Computed values

Experiment gives LuPO4 (I41/amd) at ambient pressure a volume of 11.44 Å³/atom (298 K, diffraction). We ran BEEF-vdW on zircon-type LuPO4 (I41/amd) (at 4 GPa) and found that its volume is 11.6 Å³/atom.

When monoclinic CaGe2O5 (under uniaxial strain of -3% in the [010] direction, other dimensions fixed) is calculated with PET-OMat-S (machine-learned potential), the energy relative to the unstrained cell is 9.457 meV/atom and the uniaxial stress, positive in tension is -8.709 GPa.

We ran DFT-PBEsol on Ta4NbMoC3 (P3m1) and found that its elastic constant C44 is 120.7 GPa, its Poisson's ratio (Hill average) is 0.274, its longitudinal speed of sound in a polycrystal is 5.915 km/s, its transverse speed of sound in a polycrystal is 3.301 km/s and its elastic Debye temperature is 460.4 K.

We ran DFT-HSE06 on ordered Mg0.25Cd0.75S0.25Te0.75 (Amm2) (keeping the MgZn3STe3 lattice) and found that its calculated smallest direct gap is 1.750 eV.

When Au3SnBi2 (Fmmm) is calculated with DFT-r2SCAN, the volume is 24.8 Å³/atom.

We ran DFT-PBEsol on La2Ge2Te (R-3m) and found that its lattice constant a is 4.379 Å, its lattice constant c is 24.44 Å, its density is 6.759 g/cm³ and its mean distance to the nearest neighbour is 2.933 Å.

We ran DFT-r2SCAN on YGaF6 (Fm-3m) (-2% (001) biaxial strain) and found that its calculated band gap is 7.77 eV.

We ran r²SCAN+rVV10 on Ni6SiSb (P4/mmm) and found that its volume is 11.4 Å³/atom.

When Hf4RhIn (P4/mmm) is calculated with TPSS, the calculated band gap is 0.00 eV.

We ran DFT-r2SCAN on ordered Hg0.2Zn0.8S0.8Se0.2 (R3m) and found that its volume is 21.3 Å³/atom.

When NiZn2 (P-3m1) is calculated with DFT-PBEsol, the lowest optical phonon at the zone centre (negative if imaginary) is 95.10 cm⁻¹.

As measured, unstrained TiSi2 (Fddd) has a volume of 14.14 Å³/atom (diffraction). When C54-titanium disilicide (+1.6% (100) biaxial strain) is calculated with r²SCAN+rVV10, the volume is 14.3 Å³/atom.

We ran PET-MAD-S 1.6 (machine-learned potential) on Hf2CoN (Cmcm) (-1.6% strain applied along the [010] axis) (remark: without LO-TO splitting) and found that its top optical phonon is 507 cm-1.

When ordered Ta0.5Nb0.5Si0.5Ge0.5 (Pmm2) is calculated with r²SCAN-L, the volume is 16.6 Å³/atom.

When LuHfSbO6 (P312) is calculated with SevenNet-0+D3(BJ) (machine-learned potential), the shear modulus (Hill average) is 71.09 GPa, the Young's modulus (Hill average) is 184.1 GPa, the elastic constant C11 is 289.2 GPa, the elastic constant C12 is 140.3 GPa, the elastic constant C13 is 103.8 GPa and the elastic constant C33 is 158.4 GPa.

We ran MACE-MPA-0 (machine-learned potential) on Lu3HfPd4 (Cm) and found that its energy of formation is -0.88 eV/atom.